Computed values

Sc3CoAl3Ge2 (space group P-62m) by hybrid DFT (HSE06) -> formation energy per atom -0.76 eV/atom
K4Li4TeSe3 (space group Pm) by DFT (PBEsol) -> mean clamped-ion dielectric constant 4.435, direction-averaged n(0) 2.106
Cs2SrF4 (space group I4/mmm), -0.5% biaxial strain in the (001) plane by PBEsol+D3(BJ) -> calculated bandgap 5.96 eV
Ge2 Nb1 Ti3 (space group #107) by WC -> N(E) within ~0.2 eV of E_F 0.788 states/eV per atom
As1 La2 Te1 (space group #166), (112̄0) biaxial strain, ε_∥ = +1%, ε_⊥ = 0 by DFT (r2SCAN) (remark: without LO-TO splitting) -> highest optical phonon frequency at Γ 165 1/cm
tetragonal silver gallium disulfide by hybrid DFT (HSE06) (remark: without LO-TO splitting) -> highest optical phonon frequency at Γ 361 1/cm; vs experiment: highest zone-centre phonon 368 cm⁻¹ (a transverse E mode)
Cs2 S1 Sb2 Te3 (space group #1) by DFT (PBEsol) -> orientationally averaged effective hole mass (harmonic average) 1.370 m₀, Hill shear modulus 4.99 GPa, Hill Young's modulus E_H 12.95 GPa, highest zone-center phonon frequency of the computed cell 336.7 1/cm, Poisson's ratio from the Hill-averaged bulk and shear moduli 0.297, longitudinal wave velocity of the polycrystalline aggregate 1.937 km/s
Ba1 Pb3 Se4 (space group #65), using the SrPb₃Se₄ cell parameters by DFT (PBEsol) (remark: without LO-TO splitting) -> highest optical phonon frequency at Γ 159 1/cm
Lu5 O12 W1 Y1 (space group #1) by DFT (r2SCAN) -> unit-cell parameter a 6.322 angstrom, cell length b 6.344 angstrom, cell parameter along the c axis 6.358 angstrom, ρ 9.081 g/cm³, mean nearest-neighbour (NN) spacing 2.069 angstrom
sodium lutetium sulfide (space group #166), (0001) biaxial strain, ε = -1.5% by mBJ -> calculated E_g^dir 4.251 eV
Mo1 N4 Nb3 Ti4 (space group #107) by HSEsol -> N(E) within ~0.4 eV of E_F 0.361 states/eV per atom
Cu2Hg2Ga2TeS5 (space group P1) by PET-OMAD-S (machine-learned potential) -> V/N 21.7 Å^3/atom
Al2 Ni1 Pt1 (space group #123), -0.8% uniaxial strain parallel to [001] by DFT (r2SCAN) -> unit-cell parameter a 4.071 angstrom, cell parameter along the c axis 3.181 angstrom, ρ 9.693 g/cm³, mean nearest-neighbour (NN) spacing 2.583 angstrom, shortest center-to-vertex distance in the Pt coordination polyhedron 2.583 angstrom, longest center-to-vertex distance in the Pt coordination polyhedron 3.181 angstrom
O8 Pb1 Zr3 (space group #121) by DFT (PBEsol) -> CBM effective mass 0.84 m₀
B4 Ga2 N3 P3 (space group #21) by PET-OMAD-S (machine-learned potential) -> formation energy per atom -0.31 eV/atom
gamma-titanium monoaluminide (space group #123) by HISS -> calculated bandgap 0.00 eV; vs experiment: TiAl (phase not stated): band gap 0 eV (metallic, no gap)
Br2 Cl4 Rb2 Ti1 (space group #139), (001) biaxial strain, ε = +2.4% by DFT-LDA -> E_strain 1.961 meV/atom, average in-plane stress (tensile positive) 0.513 GPa
Fe2 Ge2 La1 (space group #139), -0.8% uniaxial strain parallel to [100] by DFT (PBEsol) -> lowest zone-center optical phonon frequency (negative if imaginary) 117.8 1/cm
Al1 Ga1 In2 Se4 (space group #1), (001) biaxial strain, ε = +1.6% by DFT (r2SCAN) (remark: without LO-TO splitting) -> highest optical phonon frequency at Γ 376 1/cm
Be1 F1 H1 (space group #24), (100) biaxial strain, ε_∥ = -3%, ε_⊥ = 0 by MS1 -> calculated bandgap 7.27 eV
B2 Ba1 Ge1 O6 (space group #148) by DFT (PBEsol) -> total (electronic + ionic) dielectric constant 10.6
C3 Si1 Ta8 (space group #164) by DFT (PBEsol) -> elastic constant C33 441.2 GPa, elastic constant C44 99.75 GPa, highest zone-center phonon frequency of the computed cell 633.3 1/cm, mixing energy relative to Ta₂C and Ta₂Si in the P3̄m1 structure 159.4 meV/atom, Poisson's ratio from the Hill-averaged bulk and shear moduli 0.308, longitudinal wave velocity of the polycrystalline aggregate 5.104 km/s
K2 S1 Se3 Tl2 (space group #42) by DFT (r2SCAN) -> mean clamped-ion dielectric constant 6.292, direction-averaged n(0) 2.508
F1 Li1 O3 Se1 (space group #12), using the LiSO₃F cell parameters by PBEsol0 -> calculated bandgap 6.60 eV
Al1 Cu2 In1 S4 (space group #121), -3% uniaxial strain parallel to [001] by hybrid DFT (HSE06) -> V/N 19.8 Å^3/atom
Ga5 In1 Sb6 (space group #146) by DFT (r2SCAN) -> unit-cell parameter a 7.569 angstrom, cell parameter along the c axis 21.63 angstrom, ρ 5.543 g/cm³, mean nearest-neighbour (NN) spacing 2.667 angstrom
As2 Ga6 P3 Sb1 (space group #115) by DFT (PBEsol) (remark: doubtful) -> mean clamped-ion dielectric constant 13.08, lattice thermal conductivity at room temperature, averaged over x, y and z 22.52 W/m·K, κ_ph(300 K) perpendicular to the c axis 26.01 W/m·K, κ_L along the c axis at room temperature 15.53 W/m·K, isotopically pure lattice thermal conductivity κ_pure at room temperature, averaged over x, y and z 23.00 W/m·K, direction-averaged n(0) 3.616
In1 K2 Li1 Se1 Te1 (space group #24) by BEEF-vdW (remark: doubtful: it includes the strain energy of another functional's geometry) -> formation energy per atom -0.81 eV/atom
Al1 In1 N3 Sc1 (space group #164) by PET-OMAD-S (machine-learned potential) -> lowest zone-center optical phonon frequency (negative if imaginary) 85.43 1/cm, lattice thermal conductivity at room temperature, averaged over x, y and z 8.349 W/m·K, κ_ph(300 K) perpendicular to the c axis 8.783 W/m·K, κ_L along the c axis at room temperature 7.479 W/m·K, isotopically pure lattice thermal conductivity κ_pure at room temperature, averaged over x, y and z 8.353 W/m·K
Mg2AgAl (space group P63/mmc) by DFT (PBEsol) -> N(E) within ~0.2 eV of E_F 0.268 states/eV per atom, Hill shear modulus 36.04 GPa, Hill Young's modulus E_H 91.19 GPa, elastic constant C11 140.6 GPa, elastic constant C12 56.65 GPa, elastic constant C13 20.30 GPa
Se1 Ta1 Te3 Zr1 (space group #156) by rVV10 -> V/N 28.3 Å^3/atom
Rh3Ru (space group Pm-3m), on the lattice of Rh3Co by optB86b-vdW -> lowest zone-center optical phonon frequency (negative if imaginary) 192.5 1/cm